La2TiTe (lanthanum titanium telluride) (R-3m, no. 166) by GGA-PBEsol (remark: not the ground state) -> longitudinal sound velocity v_l (polycrystalline) 3.150 km s⁻¹, transverse acoustic velocity v_T in polycrystalline form 1.411 km s⁻¹, θ_D from elastic constants 151.3 K
MgZn5O6 (magnesium zinc oxide) (P31m, no. 157) by GGA-PBEsol -> longitudinal sound velocity v_l (polycrystalline) 6.113 km s⁻¹, transverse acoustic velocity v_T in polycrystalline form 2.789 km s⁻¹, θ_D from elastic constants 410.5 K
Y2GeSi2 (Immm, no. 71) by GGA-PBEsol -> longitudinal sound velocity v_l (polycrystalline) 5.646 km s⁻¹, transverse acoustic velocity v_T in polycrystalline form 3.347 km s⁻¹, θ_D from elastic constants 406.4 K
Ir-Pd compound IrPd7 (Fm-3m, no. 225) by PET-MAD-S 1.6 (machine-learned potential) -> longitudinal sound velocity v_l (polycrystalline) 4.728 km s⁻¹, transverse acoustic velocity v_T in polycrystalline form 2.215 km s⁻¹, θ_D from elastic constants 302.9 K
LuRu2 (Fd-3m) by SevenNet-l3i5 (machine-learned potential) -> longitudinal sound velocity v_l (polycrystalline) 4.189 km s⁻¹, transverse acoustic velocity v_T in polycrystalline form 1.595 km s⁻¹, θ_D from elastic constants 207.9 K [observed: LuRu2 (P63/mmc): Debye temperature = 250 K (calorimetric, T³ term of the low-temperature heat capacity)]
NbTiGe2Si2 (C2, no. 5) by GGA-PBEsol -> longitudinal sound velocity v_l (polycrystalline) 6.973 km s⁻¹, transverse acoustic velocity v_T in polycrystalline form 4.262 km s⁻¹, θ_D from elastic constants 569.6 K
Pd-Ni compound Pd2Ni (I4/mmm, no. 139) by GGA-PBEsol -> longitudinal sound velocity v_l (polycrystalline) 5.218 km s⁻¹, transverse acoustic velocity v_T in polycrystalline form 2.593 km s⁻¹, θ_D from elastic constants 365.8 K
V-Ir-Ga compound V6IrGa (Pm-3, no. 200) by PET-OMat-S (machine-learned potential) -> longitudinal sound velocity v_l (polycrystalline) 6.051 km s⁻¹, transverse acoustic velocity v_T in polycrystalline form 3.243 km s⁻¹, θ_D from elastic constants 450.9 K
CsCl-type CsI, under 0.5 GPa pressure by PET-OMAD-S (machine-learned potential) -> longitudinal sound velocity v_l (polycrystalline) 2.354 km s⁻¹, transverse acoustic velocity v_T in polycrystalline form 1.356 km s⁻¹, θ_D from elastic constants 127.0 K [observed: CsI (CsCl type, Pm-3m) at ambient pressure: longitudinal speed of sound = 2.225 km/s (286 K, Hill average of single-crystal elastic constants, ultrasonic pulse), transverse speed of sound = 1.276 km/s (286 K, Hill average from single-crystal constants, ultrasonic pulse), Debye temperature = 120 K (calorimetric)]
AlN (P42/mnm) by GGA-PBEsol -> longitudinal sound velocity v_l (polycrystalline) 10.11 km s⁻¹, transverse acoustic velocity v_T in polycrystalline form 5.561 km s⁻¹, θ_D from elastic constants 832.0 K [observed: AlN (P63mc): longitudinal speed of sound = 11 km/s, transverse speed of sound = 6.396 km/s (single crystal, average of measured single-crystal elastic constants); AlN (wurtzite, P63mc): Debye temperature = 1150 K]
RuPtCuAl3 (Amm2) by GGA-PBEsol -> longitudinal sound velocity v_l (polycrystalline) 5.426 km s⁻¹, transverse acoustic velocity v_T in polycrystalline form 2.848 km s⁻¹, θ_D from elastic constants 395.6 K
CrFeF6 (R-3) by GGA-PBEsol (remark: not the ground state) -> longitudinal sound velocity v_l (polycrystalline) 4.394 km s⁻¹, transverse acoustic velocity v_T in polycrystalline form 3.105 km s⁻¹, θ_D from elastic constants 429.9 K
YLuSbTe (C2/m) by GGA-PBEsol -> longitudinal sound velocity v_l (polycrystalline) 3.884 km s⁻¹, transverse acoustic velocity v_T in polycrystalline form 2.185 km s⁻¹, θ_D from elastic constants 239.5 K
Sc4Pd3PtBi4 (P-43m) by r²SCAN -> longitudinal sound velocity v_l (polycrystalline) 4.070 km s⁻¹, transverse acoustic velocity v_T in polycrystalline form 2.125 km s⁻¹, θ_D from elastic constants 250.3 K
In2Al2PAsSb2 (Fmm2, no. 42) by GGA-PBEsol -> longitudinal sound velocity v_l (polycrystalline) 4.474 km s⁻¹, transverse acoustic velocity v_T in polycrystalline form 2.447 km s⁻¹, θ_D from elastic constants 268.6 K
Sr2ZnSi3 (strontium zinc silicide) (Cm, no. 8) by GGA-PBEsol -> longitudinal sound velocity v_l (polycrystalline) 4.921 km s⁻¹, transverse acoustic velocity v_T in polycrystalline form 2.966 km s⁻¹, θ_D from elastic constants 350.2 K